First-principles data

r2SCAN meta-GGA run on La2ZrN2Te2 [I4/mmm] finished: mean Bader charge (La) = 1.81 e, mean Bader charge (Zr) = 2.20 e, mean Bader charge (N) = -1.78 e, mean Bader charge (Te) = -1.14 e
r2SCAN meta-GGA run on Ti3Ta3B4 [Amm2] finished: plasma frequency = 4.21 eV, rms Fermi velocity = 3.21 ×10⁵ m/s, resistivity times mean free path = 9.58 ×10⁻¹⁶ Ω m², lowest plasma frequency = 3.95 eV, highest plasma frequency = 4.64 eV, resistivity times mean free path along best axis = 7.47 ×10⁻¹⁶ Ω m²
r2SCAN meta-GGA run on ZrNi2Si2 [P4/nmm] finished: mean Bader basin volume (Zr) = 13.6 Å³, mean Bader basin volume (Ni) = 14.1 Å³, mean Bader basin volume (Si) = 12.9 Å³
r2SCAN meta-GGA run on Zn2Ga6Al [R3] finished: interband ε2 (0.5 eV) = 224, interband ε2 (0.75 eV) = 145, interband ε2 (1 eV) = 100, interband ε2 (1.25 eV) = 72, interband ε2 (1.5 eV) = 50, interband ε2 (2 eV) = 26
r2SCAN meta-GGA run on manganese monogermanide (MnGe) [P6/mmm] finished: bulk modulus = 128 GPa; vs experiment: MnGe (cubic B20, P213): bulk modulus = 106 GPa (powder, neutron diffraction under pressure)
r²SCAN+rVV10 run on Na2CdPuSe4 [P2/m] finished: electron mass (at 10° from c) = 5.0 m_e, electron mass (along b) = 8.3 m_e, electron mass (at 10° from the normal to the bc plane) = 20 m_e
r2SCAN meta-GGA run on SrNi3Zn6 [R3m] finished: states at the Fermi level per eV per atom of its element (Sr 4d) = 0.52, states at the Fermi level per eV per atom of its element (Ni 3d) = 0.40, states at the Fermi level per eV per atom of its element (Zn 3d) = 0.007
r2SCAN meta-GGA run on Mg2Ru5GaB2 [Pmc2_1] finished: energy of formation = -0.25 eV/atom
r2SCAN meta-GGA run on NaBiO2 [C2/c] finished: bulk modulus = 48 GPa
r²SCAN+rVV10 run on Ni2FeTe6 [C2/m] finished: electrons per atom (filled shells, Te 5p) = 4.2, band centre from the Fermi level (filled shells, Te 5p) = -3.52 eV
r2SCAN meta-GGA run on Ti2Ta3Si4 [P2_1/c] finished: energy of formation = -0.69 eV/atom
r²SCAN+rVV10 shifted to the HSE06 gap run on CH3NH3AsO2·H2O [P2_1] finished: refractive index at long wavelengths = 1.63, electronic permittivity = 2.65, refractive index at 589 nm = 1.65, birefringence at long wavelengths = 0.060, birefringence at 589 nm = 0.067, Abbe number = 41
r2SCAN meta-GGA run on HfZrCu2Ga2 [P-6m2] finished: field gradient Vzz (Hf) = -14.4 ×10²¹ V/m², field gradient's asymmetry (Hf) = 0.00, quadrupole coupling size (Hf) = 1173 MHz, highest NQR line (Hf) = 251 MHz, field gradient Vzz (Zr) = -8.84 ×10²¹ V/m², field gradient's asymmetry (Zr) = 0.00
r2SCAN meta-GGA run on SrGe2F11 [Ima2] finished: density = 3.22 g/cm³
r2SCAN meta-GGA run on Ta6Cr3Fe3C2 [Imm2] finished: states at the Fermi level per eV per atom of its element (Ta 5d) = 0.36, states at the Fermi level per eV per atom of its element (Cr 3d) = 0.56, states at the Fermi level per eV per atom of its element (Fe 3d) = 0.27, states at the Fermi level per eV per atom of its element (C 2p) = 0.048
r²SCAN+rVV10 run on Cu2ZnMnTe4 [I-42m] finished: magnetisation = 0.17 T, spin polarisation at Fermi level = 30 %